Calculated properties

formula	space group	system	theory	remark	result	experimental value
tetragonal Fr₅AuBr₄	I4/mmm, no. 139	(100) facet, slab thickness = 5.2 Å	HSE06	-	calculated bandgap 3.4 eV	-
BaSr2Sc2O6	I4/mmm	Bi substituting for Sr, 1 in 6	HSE06	doubtful	calculated largest energy gap near the Fermi level 2.468 eV; total spin moment per cell 0.500 μB; maximum local spin moment 0.245 μB	-
Hf3Ta2NbC6	P-3m1	Pb substituting for Hf (site 2 of 2), 1 in 9	r2SCAN	-	substitution energy 8.5 eV	-
orthorhombic ordered MoS₁.₅Te₀.₅	Pmc2₁, no. 26	-	r²SCAN+rVV10	-	harmonic average of the effective mass of holes over crystal directions 0.980 m_e	-
monoclinic Lu₂ZnO₄	C2/m, no. 12	substitutional Ag on the Zn site, 1 out of 4	PBEsol	-	total spin moment per cell 1 μB; maximum local spin moment 0.263 μB	-
monoclinic AgGa₂Al₃	C2/m, no. 12	-	r2SCAN	-	cell volume per atom 16 Å³ per atom	-
Mo3VS6Se2	P-6m2	Bi substituting for Mo (site 2 of 2), 1 in 9	r²SCAN+rVV10	doubtful: the moment doesn't fit the electron count, so bands are partly filled on this k-mesh	calculated E_gap (HOMO-LUMO) 0.000 eV	-
MgS	F-43m	-	PBEsol+D3(BJ)	-	bulk elastic modulus 60 GPa	MgS (Fm-3m): bulk modulus 78.9 GPa (powder, high-pressure equation of state)